1. hexagonal-diamond germanium(11-20) surface, H-terminated 6.0 Å slab: HSEsol E_vac − E_VBM 5.44 eV
2. ordered Sn0.5Si0.5O2(0 1 0) surface (space group Cmmm, #65), t_film = 6.5 Å: LDA (remark: doubtful: it includes the strain energy of another functional's geometry) surface energy σ 1.39 J m⁻²
3. VLu2AsS8 (space group I-4m2, #119): vdW-DF-C09 electron effective mass 0.44 m_0
4. Pt2LaGeSi (space group P4/nmm, #129): GGA-PBE lattice parameter a 4.369 angstrom, unit-cell edge length c 10.06 angstrom, ρ_calc 10.89 g/cm3, mean distance to the closest neighbouring atom 2.662 angstrom, shortest interatomic distance 2.459 angstrom
5. ordered Mg0.5Cd0.5Se (space group P63mc, #186): HSE06@PBE calculated VBM–CBM gap 2.07 eV
6. In2Pt(1 1 0) surface (space group Fm-3m, #225), t_film = 4.5 Å: GGA-PBEsol mean distance to the closest neighbouring atom 2.725 angstrom, slab thickness d between the centres of the outermost atoms 2.450 angstrom, shortest interatomic distance 2.725 angstrom
7. MoWS2Se2 (space group Cm, #8), two-dimensional (2D) nanosheet, layer number N = 1: HSE06@PBE calculated direct gap Eg,dir 2.148 eV; vs experiment: MoWS2Se2 (alloy, P63/mmc): optical gap = 1.74 eV (nanostructure, UV-Vis absorbance)
8. SnAsSe3, two-dimensional (2D) nanosheet: GGA-PBEsol lattice parameter a 6.859 angstrom, height difference Δz between the highest and lowest atoms 3.537 angstrom